Ag2InAlSe4 in P2221 by hybrid DFT (HSE06) => computed least direct gap 1.57 eV
LiMnF₄ in P2₁/c by DFT (r2SCAN) => density 3.52 g/cm³, energy above competing phases -15 meV/atom, cohesive energy 4.37 eV/atom
Li₄SeO₅ in I4 by DFT (r2SCAN) => formation energy -1.70 eV per atom
double perovskite Ca₂FeWO₆ in P2₁/c by DFT (r2SCAN) => formation energy -2.66 eV per atom
CsKSn₂I₆ in Cm by r²SCAN+rVV10 => magnetic moment 0.00 μB per atom
NiCoF6 in C2/m by r²SCAN+U fit to orders => magnon bandwidth by the fit to orders 115 meV, Curie-Weiss temperature by the fit to orders -200 K, magnon speed by the fit to orders 23.3 km/s, mean-field Néel temperature by the fit to orders 332 K
SrCaCu in P6₃mc by DFT (PBE) => density 2.99 g/cm³, energy above competing phases 175 meV/atom, cohesive energy 2.28 eV/atom, states at Fermi level 1.00 per eV per atom
LiRh₂B₂ in Fddd by DFT (PBE) => magnetic moment 0.00 μB per atom
ScGa2 in Imma by DFT (r2SCAN) => density 5.77 g/cm³, energy above competing phases -17 meV/atom, cohesive energy 3.86 eV/atom, states at Fermi level 0.51 per eV per atom
RbScSe₂ in P6₃/mmc by hybrid DFT (HSE06) => computed least direct gap 3.14 eV
hexagonal ZrP by DFT (r2SCAN) => bulk modulus 142 GPa
CsCuCrF₆ in P4₁ by DFT (r2SCAN) (remark: the magnetic order is undecided) => magnetic moment 0.00 μB per atom
Tl2C6S in P-3m1 by r²SCAN+rVV10 => density 5.36 g/cm³, energy above competing phases 34 meV/atom, cohesive energy 6.11 eV/atom, states at Fermi level 0.02 per eV per atom
Cs2LiAl3F12 in P4332 by r²SCAN0 => formation energy -3.77 eV per atom
FeTiO₃Br in Pmm2 by r²SCAN+U+rVV10 => magnetic moment 0.00 μB per atom
GaAlO3 in R32 by DFT (r2SCAN) => magnetic moment 0.00 μB per atom
Sr2SnMoO6 in P21/c by r²SCAN+U (remark: the magnetic order is undecided) => largest atomic moment 1.11 μB, magnetisation 0.18 T, lead of parallel spins over the best other order 0.0 meV per magnetic atom
K₃Fe₄S₆ in C2/m by DFT (r2SCAN) => largest atomic moment 3.34 μB, magnetisation 0.00 T, lead of parallel spins over the best other order -222 meV per magnetic atom
YPb₂ in Cmcm by the RPA on formation and cohesion (on PBEsol's orbitals) => formation energy by the RPA -0.49 eV per atom, cohesive energy by the RPA 3.70 eV per atom; vs measured: YPb2 (phase not stated): formation enthalpy -111.7 kJ/mol (direct isoperibol calorimetry)
AcNiF7 in P21 by DFT (r2SCAN) => volume 14.6 Å³ per atom
LiTlO₂ in I-42d by DFT (r2SCAN) => density 7.36 g/cm³
orthorhombic Nd₂NiO₄ in Cmce by r²SCAN+U => density 7.44 g/cm³, energy above competing phases 29 meV/atom
Pb2(C2O4)F2 in C2/m by r²SCAN+rVV10 => computed least direct gap 3.55 eV
BaPbBr₄ in C2/c by r²SCAN+rVV10 => formation energy -1.77 eV per atom
SrMnO3 in P63/mmc by DFT (r2SCAN) => formation energy -2.58 eV per atom
CsInBr₃ in P-3m1 by r²SCAN+rVV10 => density 3.87 g/cm³, energy above competing phases 58 meV/atom, cohesive energy 2.95 eV/atom
olivine LiMnPO₄ by r²SCAN+U => magnetic moment 0.00 μB per atom
CdAl₂S₄ in R3m by DFT (PBE) => volume 20.1 Å³ per atom; vs measured: CdAl2S4 (I-4): volume 22.82 Å³/atom (diffraction)
EuPb₃ in Pm-3m by DFT (PBE) => magnetic moment 0.00 μB per atom
BaCuTiS₃ in Cmcm by DFT (r2SCAN) (remark: the magnetic order is undecided) => largest atomic moment 0.83 μB, magnetisation 0.09 T, lead of parallel spins over the best other order 0.0 meV per magnetic atom
NaCuSe in P4/nmm by hybrid DFT (HSE06) => computed least direct gap 1.27 eV
MnScO₃ in R3 by r²SCAN+U => formation energy -2.93 eV per atom